HfY2SiO7 in Cm; GGA-PBEsol; a: 6.781 Å; length of lattice vector b: 9.188 Å; cell parameter along the c axis: 5.177 Å; mass per unit volume: 5.205 g/cm^3; ⟨dNN⟩: 1.853 Å; β (conventional cell): 100.9 degrees
Bi2Sb4Se3Te6 in C2/m, sheet, 1 layer; r2SCAN+D4; calculated Eg^dir: 1.208 eV
indium gallium nitride (InGaN2) in Pmn21, sulfur replacing nitrogen (next to 3 Ga and 1 In), 25% S-doped; SCAN; calculated largest energy gap near the Fermi level: 0.253 eV; calculated energy separation between the highest filled and lowest empty states: 0.000 eV [experiment: In0.5Ga0.5N (alloy, wurtzite, P63mc): band gap 1.75 eV (film, 295 K, optical absorption)]
GaBSb2 in R3m, neutral Sb-on-Ga antisite, 28-atom cell; r²SCAN; mean radial shift ⟨Δr⟩ of the defect's first neighbours (negative if inward): 0.266 Å; maximum displacement of a host atom from its unrelaxed position: 0.738 Å
tetragonal lanthanum dicarbide; PET-OMAD-S (machine-learned potential); ΔEf: 0.05 eV per atom [experiment: formation enthalpy -17 kcal/mol (298 K)]
lutetium vanadium sulfide (LuVS4) in I41/amd; GGA-PBE (remark: doubtful: it includes the strain energy of another functional's geometry); ΔEf: -1.15 eV per atom
aluminum antimonide, sheet; WC; WF: 4.03 eV
HgSnCO in R3m, (11-20) surface, 3.6 Å film; r2SCANh; ionisation energy: 5.72 eV
gallium aluminum arsenide (GaAl4As5) in Cm; GGA-PBEsol; a: 13.30 Å; length of lattice vector b: 4.011 Å; cell parameter along the c axis: 9.822 Å
PbTi2SnO6 in P4mm, F substituting for O (1-fold site), 8.33% F; r²SCAN; total magnetization of the cell: 1 μB; maximum atom-resolved spin moment: 0.489 μB
Ge3Si3N8 in R3, neutral Si vacancy, 28-atom cell; GGA-PBEsol (remark: doubtful); maximum atom-resolved spin moment: 0.261 μB
In3YAs2Br6 in Fmmm; WC; volume: 30.2 Å³ per atom